{"formula": "CdCs2Ge3S8", "sg": "P212121, No. 19", "observed": "band gap 3.38 eV (orthorhombic)", "xc": "HSEsol", "computed energy gap [eV]": 3.51}
{"formula": "anti-CdCl2-type Y2C", "observed": "band gap 0 eV (metallic, no gap)", "xc": "r2SCAN+rVV10", "computed energy gap [eV]": 0.00}
{"formula": "HgBa2S5", "sg": "Pnma, No. 62", "case": "geometry optimized at the r²SCAN+rVV10 level", "xc": "G₀W₀@r2SCAN, plus r2SCAN's shift by spin-orbit coupling", "computed energy gap [eV]": 3.25}
{"formula": "Eu2O6S", "sg": "C2/c, No. 15", "xc": "r2SCANh", "computed energy gap [eV]": 1.73}
{"formula": "α-SnSe", "sg": "Pnma, No. 62", "case": "geometry optimized at the r²SCAN+rVV10 level", "observed": "band gap 0.9 eV (approximate)", "xc": "QSGW with the vertex", "computed energy gap [eV]": 1.39}
{"formula": "pyrochlore Ti2Y2O7", "case": "geometry: r2SCAN", "xc": "r2SCAN0", "computed energy gap [eV]": 5.58}
{"formula": "ZnY2BaO5", "sg": "Pnma, No. 62", "xc": "r2SCAN0", "computed energy gap [eV]": 5.83}
{"formula": "pseudo-hollandite Cr5TlSe8", "case": "geometry: r2SCAN", "xc": "B3LYP", "computed energy gap [eV]": 1.36}
{"formula": "SnGa4Se7", "sg": "Pc, No. 7", "observed": "band gap 2.55 eV (monoclinic, single crystal)", "xc": "LDA", "computed energy gap [eV]": 1.67}
{"formula": "melilite-type MgSr2Si2O7", "case": "geometry: r2SCAN", "observed": "optical gap 7.29 eV (powder, 10 K, host exciton peak in synchrotron VUV excitation spectrum)", "xc": "QSGW", "computed energy gap [eV]": 9.39}
{"formula": "MgBr2", "sg": "P-3m1", "observed": "band gap 8.2 eV", "xc": "revPBE+D3", "computed energy gap [eV]": 4.56}
{"formula": "cubic CoSe2", "sg": "Pa-3", "observed": "band gap 0 eV (a metal, no gap)", "xc": "MS2", "computed energy gap [eV]": 0.00}
{"formula": "Bi7O5F11", "sg": "C2, No. 5", "case": "geometry: r2SCAN", "observed": "band gap 4.05 eV (UV-vis diffuse reflectance)", "xc": "PBE0", "remark": "it relaxed far from the starting structure", "computed energy gap [eV]": 6.04}
{"formula": "Ba2B10O17", "sg": "P-1, No. 2", "case": "geometry: r2SCAN", "xc": "r2SCAN0", "computed energy gap [eV]": 8.71}
{"formula": "wurtzite CdSe", "sg": "P63mc, No. 186", "observed": "band gap 1.73 eV (wurtzite)", "xc": "HSE06", "computed energy gap [eV]": 1.52}
{"formula": "V2Ag4O7", "sg": "Pbca, No. 61", "case": "geometry: r2SCAN", "xc": "B3LYP", "remark": "it relaxed far from the starting structure", "computed energy gap [eV]": 3.11}
{"formula": "α-MgH2", "xc": "HSE06+D3", "computed energy gap [eV]": 4.88}
{"formula": "Cu2ZnSiS4", "sg": "Pmn21", "observed": "band gap 3.25 eV (orthorhombic, wurtzite-derived)", "xc": "LAK", "computed energy gap [eV]": 1.89}
{"formula": "GaMo4S8", "sg": "F-43m", "case": "on the r2SCAN structure", "xc": "LC-ωPBE", "computed energy gap [eV]": 5.70}
{"formula": "Sn2SrSe4", "sg": "Fdd2, No. 43", "case": "geometry optimized at the r²SCAN+rVV10 level", "xc": "HISS", "remark": "it relaxed far from the starting structure", "computed energy gap [eV]": 2.12}
{"formula": "SbSeI", "sg": "Pnma, No. 62", "observed": "band gap 1.66 eV", "xc": "HSEsol", "computed energy gap [eV]": 1.96}
{"formula": "Cd4As2I3", "sg": "Pa-3, No. 205", "case": "geometry optimized at the r²SCAN+rVV10 level", "xc": "PBEsol-1/2", "computed energy gap [eV]": 1.94}
{"formula": "Li2PbGeS4", "sg": "I-42m", "case": "on the r2SCAN structure", "observed": "band gap 2.41 eV (tetragonal)", "xc": "G₀W₀@HSE06", "computed energy gap [eV]": 3.67}
{"formula": "Ni3TeO6", "sg": "R3, No. 146", "observed": "band gap 2.6 eV (single crystal, optical transmittance)", "xc": "r2SCANh", "computed energy gap [eV]": 3.08}